HSE06@PBE gives Ga3Al3P4As2 (Pmm2) (+1% axial strain in the [010] direction) a calculated bandgap energy of 2.06 eV.
GGA-PBE gives InAlO3 (R32) a calculated bandgap energy of 2.32 eV.
HSE gives SiSn (P63mc) a calculated bandgap energy of 0.73 eV.
r²SCAN+D3(BJ) gives Cu2InAlS4 (I-4) (on the lattice of Cu2InAlSe4) a calculated bandgap energy of 0.56 eV.
HSE06@PBE predicts that rock-salt ZnO has a calculated bandgap energy of 2.44 eV. As measured, ZnO (phase not stated) has a band gap of 3.35 eV (bulk, listed as optical band gap).
GGA-PBEsol gives NiZnO2 (Cm) (remark: not the ground state) a calculated bandgap energy of 0.00 eV.
HSE06@PBE predicts that MoSSe (P6_3mc) (+0.75% equibiaxial strain in (0001)) has a calculated bandgap energy of 1.10 eV. In experiments on MoSSe (P3m1), the optical gap is 1.78 eV (film, 1 layer, 0 K, photoluminescence of the neutral exciton).
LDA gives Al2Se2Te (R-3m) a calculated bandgap energy of 0.00 eV.
GGA-PBEsol predicts that a sheet of SnO (uniaxial ε = -1% along the shortest lattice translation) has a calculated bandgap energy of 2.98 eV.
LDA predicts that Mg3ZnO4 (Pm-3m) (+2% equibiaxial strain in (001)) has a calculated bandgap energy of 1.85 eV.
GGA-PBEsol gives HfZrSi2O8 (C2/m) a calculated bandgap energy of 2.60 eV.
LDA gives In3GaSbAs3 (R3m) (+1% biaxial strain in the (0001) plane, other dimensions held) a calculated bandgap energy of 0.00 eV.
GGA-PBE predicts that Hf3TiN4 (Cmmm) (-2% biaxial strain in the (100) plane) has a calculated bandgap energy of 0.00 eV.
HSE06@PBE predicts that GeSi4C5 (I-4) has a calculated bandgap energy of 2.36 eV.
HSE predicts that In2CdF4 (I4/mmm) has a calculated bandgap energy of 3.28 eV.
GGA-PBEsol predicts that wurtzite ZnTe (P6_3mc) has a calculated bandgap energy of 1.28 eV. When ZnTe (P63mc) is measured, the band gap is 2.3 eV (nanostructure, micro-photoluminescence of single nanowires at room temperature).